First-principles data

1. ZnIn2Te3Se (space group Cm): PET-OMat-S (machine-learned potential) energy of formation -0.44 eV per atom
2. monoclinic ordered Sc0.6In0.4N (space group C2/m): PET-OMat-S+D3(BJ) (machine-learned potential) energy of formation -1.20 eV per atom
3. BP, substitutional oxygen on the phosphorus site in a sheet, 1 in 16: DFT (r2SCAN) (remark: doubtful) net spin moment of the cell 1 μB
4. Sb, (0001) slab, about 11 Å thick, with As for the outermost Sb: DFT-PBEsol (remark: doubtful) density of states within about 0.2 eV of the Fermi level 0.169 states/eV per atom
5. monoclinic HfSnS2Se2 (space group Pm), 2D slab, 1 layer: HSE03 (remark: doubtful) work function 6.14 eV
6. orthorhombic NbPS (space group Immm), (001) facet, 18.0 Å film: PET-OMAD-S (machine-learned potential) surface energy 1.42 J/m²
7. rhombohedral TiSn2Se6 (space group R-3), neutral missing tin atom, 36-atom cell, from the pure elements: PBE+D3(BJ) defect formation energy 3.32 eV
8. monoclinic ordered Sn0.5Ge0.5F2 (space group P21): r2SCAN+rVV10+SOC (remark: doubtful: it includes the strain energy of another functional's geometry) energy of formation -2.30 eV per atom
9. monoclinic ordered Ge0.875Si0.125 (space group C2/m), (110) facet, 13.0 Å film, hydrogen-capped: PBE+D3 (remark: doubtful: it includes the strain energy of another functional's geometry) surface energy relative to the bulk and H2 molecules 0.419 J/m²
10. NiCo2SiGe (space group P-6m2): PET-OMat-S (machine-learned potential) elastic constant C44 78.25 GPa
11. rhombohedral GeBi2Te4 (space group R3m), 2D slab, 1 layer: DFT-PBE (remark: doubtful: it includes the strain energy of another functional's geometry) energy of formation -0.17 eV per atom
12. orthorhombic Fe4PtNi3 (space group Cmmm), substitutional iridium on the platinum site, 1 in 4: MACE-MPA-0 (machine-learned potential) substitution energy 0.42 eV
13. SnPtS4 (space group C2/m), sheet, 2 layers: HSE06@PBE theoretical band gap 2.13 eV
14. LiSrSbS3 (space group P21/c), (001) surface, 12.1 Å film: DFT-PBE mean distance to the nearest neighbour 2.535 Å, distance between the film's outermost nuclei 10.13 Å, shortest distance between two atoms 2.392 Å
15. rutile SnO2, (110) facet, 10.1 Å film: HSE06@PBE theoretical band gap 2.17 eV [experiment: SnO2 (P42/mnm): band gap 3.5 eV (n-type electrode)]
16. α-MoGe2, (010) facet, 3.5 Å film: DFT-PBE theoretical band gap 0.00 eV [experiment: bulk MoGe2 (phase not stated): band gap 0 eV (metallic, no gap)]
17. LaNi2Ge2 (space group I4/mmm), (100) surface, 4.2 Å film: DFT (r2SCAN) (remark: doubtful: it includes the strain energy of another functional's geometry) surface energy 1.32 J/m²
18. trigonal Ga4TeSe2S (space group P3m1), neutral gallium antisite on the sulfur site, 32-atom cell, from the pure elements: PBE+D3(BJ) defect formation energy 2.90 eV
19. trigonal CdMnTe2 (space group P3m1), (11-20) facet, 9.0 Å film: PBE+U (remark: not the ground state; doubtful: it includes the strain energy of another functional's geometry) surface energy 0.21 J/m²
20. NaCl-type SnS: DFT (r2SCAN) volume 24.3 Å³ per atom [experiment: volume 24.39 Å³/atom (diffraction)]
21. tetragonal Mg2CdZnO4 (space group P4mm), (110) facet, 4.4 Å film: MACE-MPA-0 (machine-learned potential) surface energy 0.64 J/m²
22. tetragonal ordered Mg0.4Zn0.6O (space group I-4m2), substitutional fluorine on the oxygen site (next to 4 Mg), 10% F: DFT-PBEsol lattice constant a 3.300 Å, lattice constant c 22.44 Å, mean distance from the doped site to its 4 nearest neighbours 2.134 Å, change in volume per atom 2.972 %
23. trigonal LaIn2N3 (space group P-3m1), neutral missing lanthanum atom, 24-atom cell: HSEsol (remark: doubtful) net spin moment of the cell 3 μB
24. wurtzite AlP, (10-10) facet, 10.0 Å film: HSE06@PBE electron affinity 3.52 eV
25. trigonal ordered Mg0.25Zn0.75O (space group P3m1), substitutional gallium on the zinc site (site 2 of 3), under -2% of biaxial strain in the (0001) plane, 1 in 12: DFT-PBEsol substitution energy -0.20 eV
26. orthorhombic TiSi (space group Cmmm), substitutional germanium on the silicon site, 25% Ge: DFT (LDA) density of states within about 0.4 eV of the Fermi level 0.608 states/eV per atom
27. rhombohedral ScSbSe2Te (space group R3m), neutral selenium antisite on the tellurium site (next to 3 Sb), 30-atom cell, from the pure elements: optB88-vdW (remark: doubtful: it includes the strain energy of another functional's geometry) defect formation energy -0.41 eV
28. trigonal ordered Sn0.125Si0.375Ge0.5 (space group P3m1), substitutional bismuth on the tin site, 1 in 4: DFT (r2SCAN) (remark: doubtful: it includes the strain energy of another functional's geometry) substitution energy 1.06 eV
29. monoclinic WSnTeSe3 (space group C2/m): PET-OMAD-S (machine-learned potential) shear modulus (Hill average) 14.76 GPa, Young's modulus (Hill average) 37.47 GPa, highest zone-centre vibration of the computed cell 231.3 cm⁻¹, Poisson's ratio (Hill average) 0.269, longitudinal speed of sound in a polycrystal 2.615 km/s, transverse speed of sound in a polycrystal 1.470 km/s
30. InAlSb2 (space group P3m1), (11-20) surface, 11.2 Å film: RPBE electron affinity 3.79 eV
31. trigonal InGa2SbBi2 (space group P3m1), neutral bismuth antisite on the indium site, 24-atom cell, from the pure elements: MACE-MPA-0 (machine-learned potential) defect formation energy 0.83 eV
32. CsCl, (001) slab, about 11 Å thick: DFT-PBEsol theoretical band gap 4.68 eV